Computed values

paraelectric LiNbO3
functional: HSE06@PBE
theoretical minimum direct band gap: 4.527 eV
lab value: LiNbO3 (R3c): smallest direct gap 4.12 eV (optical absorption)

TaSiC2 (space group P3m1)
functional: PET-MAD-S 1.6 (machine-learned potential)
remark: without LO-TO splitting
top zone-centre optical mode: 836 cm^-1

In2O3 (space group Pnma)
functional: PBE
ρ: 7.233 g/cc
mean distance to the closest neighbouring atom: 2.139 Å
lattice constant a: 5.862 Å
unit-cell parameter b: 3.247 Å
cell parameter along the c axis: 13.39 Å
shortest In–X distance (X any atom): 2.115 Å
lab value: In2O3 (cubic, Ia-3): density 7.18 g/cm³ (298 K)

GeSb2S4, two-dimensional crystal
functional: LDA
remark: doubtful
ionization potential: 6.25 eV

Al2NAs (space group No. 156), fixed Al2NP cell
functional: PBEsol
N(EF): 0.111 states/eV per atom

NbWTe4 (niobium tungsten telluride) (space group No. 187), +2.4% axial strain in the [1-100] direction
functional: rev-vdW-DF2
lattice constant a: 3.661 Å
cell parameter along the c axis: 13.81 Å
ρ: 8.282 g/cc
mean distance to the closest neighbouring atom: 2.770 Å
distance from niobium to the closest atom in its first coordination shell: 2.793 Å
longest center-to-vertex distance in the Nb coordination polyhedron: 2.809 Å

InB3N4 (space group No. 156)
functional: revPBE
theoretical E_gap: 0.00 eV

FeCoPt (space group I4mm)
functional: PBEsol
ρ: 13.81 g/cc
lattice constant a: 2.686 Å
Pt-site bond length averaged over the 12 nearest neighbours: 2.656 Å